cubic PbGe in No. 216 | PET-MAD-S 1.6 (machine-learned potential) (remark: without LO-TO splitting) | highest phonon wavenumber at q = 0 (without LO–TO splitting): 188 cm^-1
trigonal InGaAlN$_{3}$ in No. 156, +1.5% equibiaxial strain in (0001) | HSE06@PBE | computed VBM–CBM gap: 1.9 eV
trigonal Hf$_{4}$TiTa$_{5}$Si$_{6}$ in No. 143 | LDA | electronic density of states near the Fermi level (within about 0.4 eV): 0.675 states/eV per atom
rhombohedral YV$_{3}$O$_{6}$ in No. 146 | PBE | net magnetic moment μ: 0.6 Bohr magnetons per atom
Ge5Sn7 in Cm | LDA (remark: doubtful: it includes the strain energy of another functional's geometry) | ΔH$_{f}$: 0.1 eV per atom
zinc-blende NbN | r2SCAN | bulk modulus: 241 GPa; vs expt.: NbN (hexagonal epsilon, P63/mmc): bulk modulus 373 GPa (ceramic, 300 K, ultrasonic measurements)
orthorhombic PtPdCo$_{2}$ in No. 47 | EAM (force field) (remark: without LO-TO splitting) | highest phonon wavenumber at q = 0 (without LO–TO splitting): 256 cm^-1
TaSiCSn in Pmm2, -0.8% biaxial strain in the (001) plane | PBEsol (remark: doubtful) | strain-induced change in total energy: 1.458 meV per atom
In4PAs3 in Amm2 | r2SCAN | atomic volume: 28 Å³/atom
rhombohedral TaW$_{2}$N$_{3}$ in No. 155 | r2SCAN | atomic volume: 10 Å³/atom
pyrophanite (MnTiO$_{3}$), -4.5% equibiaxial strain in (0001) | PBE | computed smallest valence-to-conduction band gap at the same k-point: 0.990 eV
marcasite-type RuP$_{2}$, -3% equibiaxial strain in (100) | PBEsol | strain-induced change in total energy: 33.73 meV per atom | average in-plane stress (tensile positive): -12.99 GPa